Simulation summary

Q: What does MACE-MPA-0 (machine-learned potential) give for HgPbSe₂ (space group #156)?
A: The E_f is -0.30 eV atom⁻¹.

Q: What does r²SCAN give for Cd3SnSe2Te2 (space group Pmmm)?
A: The E_f is -0.45 eV atom⁻¹.

Q: What does PET-OMat-S (machine-learned potential) give for Ni₃Pt₂Mn (space group #123)?
A: The E_f is -0.09 eV atom⁻¹.

Task: estimate the SevenNet-0 (machine-learned potential) result for WNbP2Cl2 (space group P-6m2) (remark: doubtful: it includes the strain energy of another functional's geometry).
Answer: E_f -0.36 eV atom⁻¹

Task: estimate the MACE-MPA-0 (machine-learned potential) result for BaSrHf₂O₆ (space group #38).
Answer: E_f -3.53 eV atom⁻¹

Q: What does LDA give for GaAl₄As₅ (space group #160) (remark: doubtful: it includes the strain energy of another functional's geometry)?
A: The E_f is -0.46 eV atom⁻¹.

Task: estimate the PBE+D3 result for SiS2 (space group P63/mmc).
Answer: E_f -0.20 eV atom⁻¹
When SiS2 (Ibam) is measured, the formation enthalpy is -250 kJ/mol (298 K, thermochemical tables).

Q: What does PET-OMat-S (machine-learned potential) give for LaCuZn (space group #44)?
A: The E_f is -0.30 eV atom⁻¹.